Relaxed structures from a DFT study of Na on Bi's site in SrBi2Ta2O9 (Cmc21)

They can include metastable forms and reference structures, such as a clean host or a free molecule. Learned potentials proposed many of the starting structures, and made any amorphous part.

A periodic cell (Bi35NaO162Sr18Ta36, charge +2), relaxed in r2SCAN with forces of up to 0.13 eV/Å left:
252
Lattice="12.5713 8.3291 0 12.5713 -8.3291 0 0 0 -16.6749" pbc="T T T"
O 4.979 3.003 -16.609
Bi 7.648 4.597 -16.476
Na 4.591 0.72 -16.353
Bi 7.492 -1.23 -16.283
Bi 17.572 -1.217 -16.315
Bi 20.098 1.508 -16.304
Bi 17.585 4.271 -16.307
O 10.47 -2.707 -15.513
O 14.698 -2.666 -15.546
O 2.192 0.097 -15.527
O 23.003 0.073 -15.527
O 10.468 2.849 -15.53
O 14.674 2.86 -15.53
O 10.883 -5.482 -15.417
O 14.401 -5.477 -15.392
O 10.863 0.048 -15.39
O 14.277 0.063 -15.394
O 10.899 5.605 -15.409
O 14.261 5.618 -15.392
O 18.859 -2.704 -15.211
O 6.29 -2.77 -15.106
O 18.862 0.071 -15.118
O 18.82 2.819 -15.116
O 6.264 -0.051 -14.985
O 8.621 4.563 -14.204
O 12.566 -7.169 -14.138
O 12.588 -1.641 -14.095
O 16.537 -1.029 -14.148
O 21.206 1.771 -14.141
O 12.566 3.925 -14.074
O 16.517 4.503 -14.129
Ta 10.486 -6.93 -14.015
Sr 12.557 -4.17 -13.974
Ta 10.508 -1.386 -14
Ta 14.681 -1.374 -14.006
O 8.649 -1.012 -13.989
Ta 2.156 1.393 -13.984
Sr 12.58 1.406 -13.995
Ta 10.464 4.174 -14.023
Ta 14.673 4.171 -14.006
Sr 12.577 6.951 -13.958
O 3.966 1.763 -13.893
Bi 7.522 -4.354 -13.562
Bi 5.084 -1.551 -13.577
Bi 20.077 -1.596 -13.52
Bi 7.613 1.046 -13.487
Bi 17.595 1.212 -13.53
Bi 17.459 -4.404 -13.352
O 14.701 -2.874 -12.77
O 10.501 -2.866 -12.729
O 2.073 -0.1 -12.731
O 23.043 -0.068 -12.738
O 10.438 2.697 -12.749
O 14.678 2.683 -12.746
O 10.876 -5.602 -12.617
O 14.221 -5.615 -12.615
O 10.926 -0.056 -12.624
O 14.285 -0.062 -12.612
O 10.842 5.497 -12.63
O 14.294 5.489 -12.607
O 6.321 2.658 -12.397
O 6.318 -2.872 -12.333
O 18.786 -2.871 -12.317
O 6.282 -0.124 -12.26
O 18.861 -0.094 -12.33
O 18.836 2.678 -12.346
O 16.508 -4.527 -11.417
O 21.175 -1.772 -11.355
O 8.644 0.946 -11.405
O 8.605 -4.537 -11.314
O 12.602 -3.905 -11.293
O 16.527 1.014 -11.316
O 12.562 1.633 -11.299
O 12.546 7.152 -11.292
Sr 12.565 -6.984 -11.205
Ta 10.436 -4.189 -11.23
Ta 14.597 -4.175 -11.222
O 3.954 -1.766 -11.238
Sr 12.571 -1.387 -11.194
Ta 10.497 1.373 -11.24
Ta 14.684 1.377 -11.229
Sr 12.561 4.166 -11.215
Ta 10.462 6.923 -11.233
Ta 14.687 6.916 -11.222
Bi 17.595 -1.223 -10.756
Bi 5.074 1.477 -10.757
Bi 20.103 1.55 -10.765
Bi 7.542 4.332 -10.752
Bi 17.591 4.354 -10.77
Bi 7.569 -1.274 -10.726
O 10.451 -2.711 -9.956
O 14.714 -2.691 -9.971
O 2.085 0.078 -9.959
O 23.011 0.072 -9.956
O 10.427 2.841 -9.965
O 14.682 2.857 -9.964
O 10.888 -5.5 -9.85
O 14.302 -5.495 -9.833
O 10.859 0.049 -9.841
O 14.271 0.056 -9.837
O 10.843 5.596 -9.845
O 14.249 5.6 -9.832
O 18.839 -2.692 -9.556
O 18.878 0.081 -9.559
O 6.306 2.854 -9.586
O 18.829 2.851 -9.561
O 6.303 -2.711 -9.541
O 6.297 0.067 -9.542
O 3.963 1.733 -8.552
O 21.192 1.787 -8.566
O 8.606 4.539 -8.562
O 16.516 4.549 -8.551
O 12.567 -7.175 -8.517
Ta 10.467 -6.928 -8.455
O 12.571 -1.642 -8.533
Ta 10.479 -1.381 -8.45
Ta 14.68 -1.375 -8.453
O 8.625 -1.017 -8.527
O 16.525 -1.004 -8.532
O 12.553 3.915 -8.524
Ta 10.462 4.169 -8.455
Ta 14.669 4.181 -8.459
Sr 12.562 -4.167 -8.412
Ta 2.114 1.387 -8.449
Sr 12.57 1.397 -8.434
Sr 12.558 6.949 -8.439
Bi 7.541 -4.35 -7.997
Bi 17.633 -4.367 -7.981
Bi 5.022 -1.571 -7.981
Bi 20.121 -1.572 -8.003
Bi 7.569 1.199 -7.958
Bi 17.607 1.234 -8.022
O 10.454 -2.852 -7.165
O 14.675 -2.859 -7.18
O 2.117 -0.083 -7.176
O 23.014 -0.071 -7.175
O 10.446 2.692 -7.177
O 14.686 2.691 -7.187
O 10.857 -5.602 -7.06
O 14.279 -5.607 -7.06
O 10.887 -0.057 -7.064
O 14.265 -0.061 -7.061
O 10.851 5.498 -7.066
O 14.262 5.493 -7.062
O 6.308 -2.859 -6.766
O 18.856 -2.867 -6.799
O 6.293 -0.121 -6.785
O 18.88 -0.076 -6.806
O 6.332 2.687 -6.77
O 18.832 2.691 -6.79
O 8.608 -4.566 -5.771
O 3.948 -1.782 -5.773
O 8.631 0.979 -5.782
O 16.522 0.986 -5.777
O 12.565 7.179 -5.757
Sr 12.564 -6.952 -5.657
O 16.525 -4.536 -5.727
Ta 10.458 -4.178 -5.671
Ta 14.67 -4.185 -5.677
O 12.549 -3.923 -5.727
O 21.193 -1.782 -5.745
Sr 12.578 -1.405 -5.66
Ta 10.477 1.369 -5.674
Ta 14.668 1.377 -5.686
O 12.579 1.626 -5.744
Sr 12.565 4.151 -5.66
Ta 10.477 6.926 -5.675
Ta 14.668 6.918 -5.679
Bi 7.521 -1.238 -5.263
Bi 17.583 -1.15 -5.295
Bi 20.124 1.59 -5.226
Bi 17.583 4.335 -5.216
Bi 7.58 4.356 -5.239
Bi 5.032 1.584 -5.147
O 10.399 -2.703 -4.375
O 14.657 -2.709 -4.396
O 2.082 0.06 -4.391
O 23.047 0.073 -4.388
O 10.462 2.843 -4.397
O 14.695 2.845 -4.404
O 10.861 -5.503 -4.278
O 14.247 -5.505 -4.285
O 10.89 0.04 -4.286
O 14.271 0.044 -4.283
O 10.893 5.601 -4.29
O 14.267 5.598 -4.286
O 18.859 -2.646 -4.064
O 6.304 -2.708 -4
O 6.292 0.075 -4.015
O 18.866 0.085 -4.022
O 6.285 2.948 -3.962
O 18.831 2.861 -4.007
O 3.943 1.788 -3.083
O 16.539 -1.045 -3.01
O 21.185 1.754 -3.007
O 12.585 3.916 -2.964
O 16.519 4.532 -3.01
O 8.641 4.596 -3.018
O 12.569 -7.157 -2.918
Ta 10.464 -6.926 -2.893
Sr 12.562 -4.17 -2.906
O 12.549 -1.648 -2.944
Ta 10.509 -1.375 -2.887
Ta 14.698 -1.366 -2.906
O 8.642 -0.871 -2.908
Ta 2.116 1.399 -2.902
Sr 12.579 1.403 -2.875
Ta 10.468 4.181 -2.899
Ta 14.661 4.168 -2.903
Sr 12.585 6.961 -2.895
Bi 17.575 -4.104 -2.672
Bi 20.111 -1.439 -2.571
Bi 7.492 -4.346 -2.448
Bi 5.002 -1.627 -2.432
Bi 7.559 1.003 -2.377
Bi 17.59 1.221 -2.408
O 14.747 -2.862 -1.633
O 10.453 -2.849 -1.598
O 2.139 -0.066 -1.609
O 23 -0.075 -1.617
O 10.437 2.701 -1.618
O 14.686 2.696 -1.624
O 10.85 -5.581 -1.489
O 14.352 -5.601 -1.484
O 14.28 -0.064 -1.507
O 10.902 -0.044 -1.502
O 10.905 5.499 -1.508
O 14.284 5.508 -1.5
O 18.898 -2.809 -1.386
O 6.257 -2.923 -1.227
O 6.25 -0.194 -1.211
O 18.886 -0.078 -1.239
O 18.831 2.668 -1.219
O 5.92 2.871 -1.055
O 16.665 -4.24 -0.272
O 8.558 -4.52 -0.151
O 12.629 -3.919 -0.182
O 21.213 -1.849 -0.215
O 3.965 -1.738 -0.191
O 8.623 0.94 -0.22
O 16.525 1.01 -0.226
O 12.572 1.614 -0.189
O 12.564 7.212 -0.185
Sr 12.59 -6.939 -0.091
Ta 10.368 -4.187 -0.112
Ta 14.544 -4.142 -0.117
Sr 12.559 -1.361 -0.085
Ta 10.467 1.37 -0.117
Ta 14.668 1.376 -0.115
Sr 12.582 4.132 -0.092
Ta 10.539 6.936 -0.118
Ta 14.688 6.915 -0.109

A periodic cell (Bi35NaO162Sr18Ta36, charge -1, atomic moments summing to 0.9 μB), relaxed in r2SCAN:
252
Lattice="12.5713 8.3291 0 12.5713 -8.3291 0 0 0 -16.6749" pbc="T T T"
Bi 17.643 -1.271 -16.338
Bi 7.498 -1.189 -16.329
Na 5.077 1.538 -16.304
Bi 20.131 1.538 -16.308
Bi 7.541 4.238 -16.324
Bi 17.603 4.303 -16.329
O 10.404 -2.681 -15.517
O 14.685 -2.701 -15.516
O 2.15 0.075 -15.505
O 23.032 0.081 -15.53
O 14.687 2.844 -15.525
O 10.448 2.866 -15.524
O 10.864 -5.491 -15.393
O 14.32 -5.505 -15.386
O 14.273 0.047 -15.403
O 10.893 0.058 -15.404
O 10.91 5.614 -15.407
O 14.286 5.607 -15.399
O 6.302 -2.738 -15.126
O 18.843 -2.743 -15.136
O 18.886 0.054 -15.127
O 18.844 2.828 -15.121
O 6.239 -0.041 -15.001
O 6.532 2.837 -14.909
O 12.556 -7.177 -14.087
O 12.564 -1.645 -14.095
O 16.525 -1.017 -14.095
O 21.2 1.766 -14.128
O 12.598 3.922 -14.103
O 16.533 4.507 -14.134
O 8.674 4.615 -14.055
Ta 10.49 -6.936 -14.012
Sr 12.586 -4.173 -13.993
Ta 10.499 -1.366 -14.009
Ta 14.686 -1.382 -14.014
O 8.655 -0.875 -14.028
Ta 2.172 1.406 -14.003
Sr 12.592 1.406 -14.001
Ta 10.499 4.196 -14.018
Ta 14.681 4.173 -14.016
Sr 12.602 6.967 -13.989
O 3.977 1.769 -13.931
Bi 17.665 -4.434 -13.571
Bi 5.047 -1.574 -13.601
Bi 7.418 1.144 -13.555
Bi 17.622 1.173 -13.553
Bi 7.544 -4.37 -13.544
Bi 20.132 -1.623 -13.538
O 10.514 2.716 -12.75
O 14.675 -2.854 -12.736
O 10.442 -2.845 -12.744
O 2.098 -0.088 -12.73
O 23.028 -0.083 -12.739
O 14.681 2.689 -12.743
O 10.865 -5.606 -12.62
O 14.244 -5.604 -12.614
O 14.258 -0.056 -12.624
O 10.933 -0.048 -12.623
O 10.931 5.508 -12.622
O 14.292 5.493 -12.618
O 6.313 -2.866 -12.348
O 18.855 -2.913 -12.337
O 6.198 -0.113 -12.286
O 18.881 -0.113 -12.329
O 6.313 2.627 -12.262
O 18.843 2.668 -12.345
O 8.629 1.03 -11.492
O 21.212 -1.807 -11.359
O 8.619 -4.554 -11.341
O 16.518 -4.558 -11.313
O 12.554 -3.917 -11.299
O 3.951 -1.796 -11.27
O 16.523 0.988 -11.335
Ta 10.493 1.385 -11.262
O 12.565 1.636 -11.284
O 12.575 7.185 -11.282
Sr 12.575 -6.954 -11.22
Ta 10.471 -4.179 -11.237
Ta 14.683 -4.189 -11.242
Ta 2.117 -1.402 -11.228
Sr 12.575 -1.407 -11.203
Ta 14.686 1.368 -11.239
Sr 12.584 4.155 -11.211
Ta 10.485 6.921 -11.238
Bi 7.516 -1.245 -10.757
Bi 17.618 -1.231 -10.765
Bi 20.106 1.56 -10.755
Bi 17.595 4.35 -10.769
Bi 5.009 1.543 -10.724
Bi 7.546 4.315 -10.744
O 10.44 -2.7 -9.963
O 14.675 -2.702 -9.963
O 2.131 0.079 -9.954
O 23.018 0.071 -9.962
O 10.422 2.848 -9.97
O 14.697 2.852 -9.971
O 10.816 0.06 -9.854
O 10.867 -5.501 -9.842
O 14.263 -5.5 -9.838
O 14.268 0.055 -9.844
O 10.874 5.597 -9.841
O 14.252 5.6 -9.837
O 6.302 -2.69 -9.567
O 18.854 -2.69 -9.559
O 18.872 0.084 -9.558
O 18.84 2.866 -9.559
O 6.281 0.091 -9.548
O 6.298 2.857 -9.533
O 16.517 -1.012 -8.559
O 16.518 4.546 -8.568
O 12.571 -7.192 -8.534
Ta 10.471 -6.932 -8.459
Ta 14.665 -6.926 -8.452
O 12.557 -1.617 -8.543
Ta 10.452 -1.38 -8.457
Ta 14.672 -1.379 -8.462
O 8.604 -1.028 -8.544
O 3.944 1.778 -8.525
O 21.194 1.766 -8.549
O 12.564 3.9 -8.536
Ta 10.472 4.171 -8.456
Ta 14.673 4.174 -8.462
O 8.624 4.549 -8.541
Sr 12.569 -4.148 -8.441
Sr 12.562 1.384 -8.437
Sr 12.571 6.948 -8.437
Bi 7.541 -4.354 -7.971
Bi 17.6 -4.343 -7.971
Bi 5.031 -1.569 -7.957
Bi 20.12 -1.576 -7.966
Bi 7.537 1.21 -7.957
Bi 17.606 1.199 -7.972
O 10.459 -2.861 -7.187
O 14.669 -2.854 -7.186
O 2.109 -0.079 -7.179
O 23.037 -0.083 -7.186
O 10.453 2.689 -7.187
O 14.68 2.693 -7.19
O 10.882 -5.613 -7.065
O 14.255 -5.608 -7.06
O 10.86 -0.059 -7.064
O 14.263 -0.059 -7.067
O 10.882 5.492 -7.062
O 14.267 5.491 -7.065
O 6.299 -2.882 -6.784
O 18.846 -2.875 -6.772
O 6.262 -0.088 -6.766
O 18.872 -0.105 -6.776
O 6.304 2.686 -6.771
O 18.848 2.669 -6.777
O 8.629 -4.558 -5.78
O 16.516 -4.543 -5.795
O 3.948 -1.779 -5.787
O 21.203 -1.766 -5.785
O 8.618 1.007 -5.767
O 16.518 1.003 -5.784
O 12.565 1.624 -5.752
Ta 10.478 -4.182 -5.677
Ta 14.671 -4.179 -5.677
O 12.571 -3.921 -5.748
Sr 12.568 -1.399 -5.655
Ta 10.468 1.374 -5.674
Ta 14.673 1.371 -5.681
Sr 12.576 4.146 -5.654
Ta 10.476 6.926 -5.676
Ta 14.67 6.925 -5.678
O 12.579 7.182 -5.75
Sr 12.574 -6.954 -5.649
Bi 7.548 -1.205 -5.157
Bi 17.614 -1.228 -5.182
Bi 5.033 1.556 -5.181
Bi 20.119 1.559 -5.19
Bi 7.539 4.321 -5.181
Bi 17.607 4.336 -5.179
O 10.467 -2.703 -4.41
O 14.689 -2.698 -4.407
O 2.12 0.072 -4.398
O 23.041 0.079 -4.408
O 10.457 2.859 -4.409
O 14.677 2.85 -4.412
O 10.884 -5.5 -4.283
O 14.275 -5.498 -4.282
O 10.869 0.054 -4.283
O 14.27 0.053 -4.287
O 10.884 5.608 -4.284
O 14.271 5.602 -4.286
O 6.3 -2.686 -3.991
O 18.863 -2.677 -3.998
O 6.256 0.086 -3.98
O 18.873 0.094 -3.998
O 6.313 2.849 -4.005
O 18.854 2.867 -3.999
O 12.585 -7.182 -2.967
O 12.573 -1.628 -2.98
O 8.623 -1.054 -3.019
O 16.519 -1.007 -2.989
O 3.958 1.772 -3.001
O 21.205 1.766 -3
O 12.57 3.913 -2.971
O 16.526 4.517 -3.009
O 8.633 4.561 -2.993
Ta 10.483 -6.927 -2.893
Sr 12.577 -4.153 -2.862
Ta 10.469 -1.38 -2.897
Ta 14.669 -1.38 -2.898
Ta 2.114 1.402 -2.893
Sr 12.572 1.393 -2.875
Ta 10.481 4.178 -2.896
Ta 14.679 4.175 -2.897
Sr 12.585 6.954 -2.869
Bi 7.549 -4.34 -2.405
Bi 20.137 -1.568 -2.409
Bi 5.045 -1.535 -2.396
Bi 17.605 1.21 -2.412
Bi 17.61 -4.355 -2.343
Bi 7.507 1.264 -2.347
O 10.472 -2.858 -1.625
O 14.653 -2.848 -1.619
O 2.142 -0.076 -1.622
O 23.051 -0.084 -1.635
O 10.446 2.694 -1.629
O 14.679 2.696 -1.627
O 10.88 -5.61 -1.501
O 14.278 -5.602 -1.5
O 10.864 -0.056 -1.505
O 14.262 -0.053 -1.508
O 10.895 5.495 -1.505
O 14.28 5.498 -1.51
O 6.307 -2.874 -1.214
O 18.851 -2.83 -1.195
O 6.271 -0.112 -1.211
O 18.878 -0.092 -1.221
O 18.852 2.678 -1.221
O 6.389 2.779 -1.209
O 8.628 -4.566 -0.232
O 16.542 -4.48 -0.244
O 12.558 -3.929 -0.159
O 3.958 -1.809 -0.215
O 21.216 -1.759 -0.235
O 8.622 1.008 -0.192
O 16.523 1.01 -0.235
O 12.565 1.636 -0.192
O 12.599 7.197 -0.193
Sr 12.588 -6.941 -0.076
Ta 10.475 -4.174 -0.108
Ta 14.712 -4.185 -0.113
Ta 2.12 -1.394 -0.111
Sr 12.579 -1.409 -0.102
Ta 10.478 1.378 -0.114
Ta 14.681 1.367 -0.122
Sr 12.592 4.157 -0.099
Ta 10.482 6.929 -0.121

A periodic cell (Bi35NaO162Sr18Ta36, charge +1, atomic moments summing to 0.8 μB), relaxed in r2SCAN:
252
Lattice="12.5713 8.3291 0 12.5713 -8.3291 0 0 0 -16.6749" pbc="T T T"
O 6.262 2.707 -16.629
Bi 7.514 -1.235 -16.31
Bi 17.598 -1.234 -16.285
Na 4.672 0.934 -16.303
Bi 20.145 1.515 -16.289
Bi 17.611 4.259 -16.318
Bi 7.782 4.653 -16.348
O 10.411 -2.692 -15.508
O 14.672 -2.685 -15.528
O 2.203 0.094 -15.519
O 23.044 0.093 -15.524
O 10.443 2.852 -15.53
O 14.67 2.851 -15.521
O 10.859 -5.492 -15.381
O 14.352 -5.492 -15.391
O 10.87 0.047 -15.384
O 14.271 0.053 -15.397
O 10.895 5.608 -15.407
O 14.28 5.615 -15.391
O 18.903 -2.692 -15.15
O 6.306 -2.783 -15.103
O 18.87 0.075 -15.1
O 18.851 2.822 -15.115
O 6.272 -0.081 -14.989
O 8.643 4.585 -14.157
O 12.577 -7.177 -14.101
O 12.581 -1.644 -14.086
O 16.536 -1.029 -14.133
O 21.205 1.745 -14.119
O 12.563 3.924 -14.087
O 16.535 4.477 -14.121
Ta 10.495 -6.93 -13.997
Sr 12.586 -4.172 -14.004
Ta 10.508 -1.386 -13.995
Ta 14.68 -1.381 -14.011
Ta 2.169 1.411 -13.993
Sr 12.588 1.396 -13.992
O 3.983 1.79 -13.952
Ta 10.506 4.168 -14.007
Ta 14.696 4.172 -14.01
Sr 12.597 6.958 -13.959
O 8.654 -0.988 -13.943
Bi 7.532 -4.348 -13.555
Bi 5.101 -1.546 -13.602
Bi 20.099 -1.557 -13.475
Bi 7.614 1.051 -13.5
Bi 17.605 1.218 -13.527
Bi 17.479 -4.369 -13.35
O 14.702 -2.865 -12.759
O 10.507 -2.872 -12.728
O 2.109 -0.089 -12.73
O 23.038 -0.088 -12.739
O 10.456 2.692 -12.749
O 14.668 2.691 -12.74
O 10.886 -5.608 -12.6
O 14.251 -5.609 -12.611
O 10.934 -0.054 -12.613
O 14.281 -0.059 -12.616
O 10.87 5.491 -12.616
O 14.301 5.491 -12.613
O 6.321 2.672 -12.398
O 6.332 -2.86 -12.334
O 18.797 -2.849 -12.293
O 6.277 -0.112 -12.268
O 18.862 -0.079 -12.308
O 18.843 2.686 -12.344
O 16.523 -4.505 -11.408
O 8.644 0.96 -11.415
O 8.616 -4.534 -11.301
O 12.615 -3.908 -11.286
O 21.193 -1.775 -11.329
O 16.528 1.021 -11.32
O 12.566 1.635 -11.288
O 12.563 7.163 -11.295
Sr 12.586 -6.977 -11.205
Ta 10.447 -4.188 -11.226
Ta 14.608 -4.17 -11.217
O 3.964 -1.774 -11.223
Ta 2.132 -1.407 -11.226
Sr 12.574 -1.389 -11.195
Ta 10.498 1.369 -11.235
Ta 14.684 1.375 -11.227
Sr 12.583 4.161 -11.201
Ta 10.483 6.923 -11.225
Bi 5.081 1.486 -10.754
Bi 20.1 1.549 -10.751
Bi 17.6 4.358 -10.769
Bi 7.56 -1.271 -10.728
Bi 17.599 -1.226 -10.73
Bi 7.549 4.334 -10.734
O 10.465 -2.704 -9.958
O 14.719 -2.687 -9.965
O 2.099 0.077 -9.955
O 23.029 0.078 -9.96
O 10.432 2.849 -9.967
O 14.686 2.856 -9.96
O 10.9 -5.496 -9.841
O 14.316 -5.494 -9.83
O 10.857 0.052 -9.834
O 14.275 0.055 -9.835
O 10.868 5.6 -9.835
O 14.257 5.601 -9.833
O 6.312 2.85 -9.575
O 18.832 2.854 -9.554
O 6.31 -2.71 -9.541
O 18.84 -2.695 -9.537
O 6.294 0.069 -9.546
O 18.88 0.083 -9.541
O 21.205 1.782 -8.562
O 8.615 4.545 -8.562
O 16.524 4.544 -8.554
O 12.58 -7.178 -8.521
Ta 10.482 -6.932 -8.453
O 12.577 -1.637 -8.527
O 8.624 -1.025 -8.527
O 16.527 -1.002 -8.524
O 3.97 1.734 -8.546
O 12.561 3.912 -8.52
Ta 10.471 4.17 -8.451
Ta 14.675 4.182 -8.455
Sr 12.57 -4.165 -8.41
Ta 10.476 -1.384 -8.445
Ta 14.678 -1.375 -8.444
Ta 2.123 1.387 -8.443
Sr 12.572 1.395 -8.426
Sr 12.573 6.949 -8.428
Bi 7.548 -4.36 -7.99
Bi 17.614 -4.37 -7.962
Bi 5.021 -1.578 -7.97
Bi 20.12 -1.586 -7.964
Bi 17.603 1.219 -7.988
Bi 7.554 1.201 -7.943
O 10.46 -2.863 -7.176
O 14.681 -2.861 -7.182
O 2.128 -0.085 -7.172
O 23.036 -0.08 -7.181
O 10.446 2.689 -7.186
O 14.69 2.696 -7.181
O 10.875 -5.611 -7.057
O 14.28 -5.612 -7.059
O 10.878 -0.06 -7.059
O 14.269 -0.057 -7.055
O 10.864 5.494 -7.059
O 14.273 5.494 -7.058
O 6.311 -2.872 -6.765
O 18.835 -2.873 -6.766
O 6.284 -0.128 -6.783
O 18.872 -0.093 -6.777
O 6.313 2.674 -6.76
O 18.845 2.68 -6.78
O 8.62 -4.576 -5.775
O 16.52 -4.547 -5.757
O 3.954 -1.794 -5.778
O 8.621 0.996 -5.777
O 16.524 1.001 -5.768
Sr 12.573 -6.958 -5.652
Ta 10.466 -4.185 -5.67
Ta 14.666 -4.183 -5.67
O 12.564 -3.921 -5.74
O 21.197 -1.769 -5.749
Sr 12.571 -1.4 -5.658
Ta 10.472 1.371 -5.672
Ta 14.674 1.379 -5.678
O 12.574 1.628 -5.746
Sr 12.573 4.154 -5.653
Ta 10.475 6.923 -5.669
Ta 14.68 6.923 -5.667
O 12.585 7.179 -5.743
Bi 7.517 -1.263 -5.267
Bi 17.598 -1.198 -5.255
Bi 20.122 1.57 -5.198
Bi 7.544 4.314 -5.172
Bi 17.604 4.309 -5.192
Bi 5.02 1.6 -5.116
O 10.411 -2.704 -4.402
O 14.68 -2.701 -4.402
O 2.131 0.07 -4.386
O 23.044 0.077 -4.402
O 14.681 2.849 -4.396
O 10.466 2.855 -4.403
O 10.876 -5.501 -4.277
O 14.253 -5.501 -4.282
O 10.864 0.058 -4.284
O 14.274 0.05 -4.281
O 10.897 5.606 -4.28
O 14.28 5.599 -4.276
O 6.31 -2.706 -4.006
O 18.851 -2.644 -4.026
O 6.286 0.058 -4.01
O 18.869 0.071 -3.997
O 18.843 2.845 -3.991
O 6.271 2.925 -3.946
O 12.582 -7.19 -2.96
O 12.534 -1.63 -3.009
O 16.529 -1.074 -2.955
O 8.638 -0.96 -2.96
O 21.196 1.745 -3
O 3.936 1.838 -3.018
O 16.532 4.512 -3.002
O 8.64 4.576 -3.024
Ta 10.482 -6.927 -2.893
Ta 14.672 -6.922 -2.888
Sr 12.57 -4.16 -2.86
Ta 10.518 -1.393 -2.893
Ta 14.678 -1.369 -2.902
Sr 12.572 1.403 -2.879
O 12.581 3.927 -2.948
Ta 10.475 4.177 -2.894
Ta 14.678 4.171 -2.893
Sr 12.592 6.949 -2.886
Bi 17.512 -4.152 -2.475
Bi 20.102 -1.495 -2.532
Bi 7.559 -4.386 -2.39
Bi 5.046 -1.624 -2.433
Bi 7.641 0.976 -2.443
Bi 17.6 1.194 -2.394
O 10.447 -2.86 -1.62
O 14.556 -2.83 -1.633
O 2.145 -0.063 -1.603
O 23.033 -0.087 -1.631
O 10.445 2.69 -1.626
O 14.686 2.703 -1.612
O 10.871 -5.616 -1.496
O 14.262 -5.601 -1.497
O 10.906 -0.061 -1.509
O 14.255 -0.046 -1.515
O 10.878 5.496 -1.493
O 14.299 5.513 -1.495
O 18.932 -2.898 -1.299
O 6.076 2.558 -1.266
O 6.288 -2.938 -1.213
O 6.318 -0.22 -1.244
O 18.874 -0.125 -1.23
O 18.849 2.639 -1.205
O 16.508 -4.333 -0.386
O 8.62 -4.589 -0.219
O 12.54 -3.939 -0.15
O 3.988 -1.749 -0.177
O 21.218 -1.738 -0.162
O 8.649 0.904 -0.247
O 16.52 0.988 -0.212
O 12.568 1.623 -0.182
O 12.583 7.21 -0.177
Sr 12.6 -6.914 -0.066
Ta 10.471 -4.18 -0.101
Ta 14.692 -4.166 -0.125
Ta 2.151 -1.405 -0.105
Sr 12.585 -1.413 -0.089
Ta 10.481 1.363 -0.115
Ta 14.67 1.367 -0.116
Sr 12.591 4.142 -0.096
Ta 10.565 6.958 -0.112
